Calculated properties

* Mg3SSeTe in P3m1: HSE06@PBE calculated direct band gap 2.213 eV
* In₃GaSe₃S in Pm, 2D form, layer number N = 1: PBE+D3(BJ) calculated direct band gap 1.808 eV
* Sb₄Ga₂Se₆Te₃ in Cm, 2D form, layer number N = 1: PBE+D3 calculated direct band gap 0.888 eV
* chalcopyrite zinc silicon phosphide in I4̄2d: DFT (PBE) calculated direct band gap 1.307 eV; vs experiment: smallest direct gap = 3.03 eV (80 K, thermoreflection)
* β-silicon nitride, (0001) surface plane, 7.3 Å thick film: PW91 calculated direct band gap 1.881 eV; vs experiment: bulk Si3N4 (Fd-3m): band gap = 5.05 eV
* rock salt lithium bromide in Fm3̄m: HSE06@PBE calculated direct band gap 6.291 eV; vs experiment: band gap = 7.6 eV (rock salt, mostly low-temperature values)
* In₅P₃Sb₂ in Imm2, (100) surface plane, 4.3 Å thick film: DFT (PBEsol) calculated direct band gap 1.452 eV
* B1 potassium iodide, (001) surface plane, 14.0 Å thick film: HSE06@PBE calculated direct band gap 4.943 eV; vs experiment: bulk KI (rocksalt, Fm-3m): band gap = 6.3 eV (80 K, direct, Γ15(3/2)-Γ1 interband threshold, optical absorption)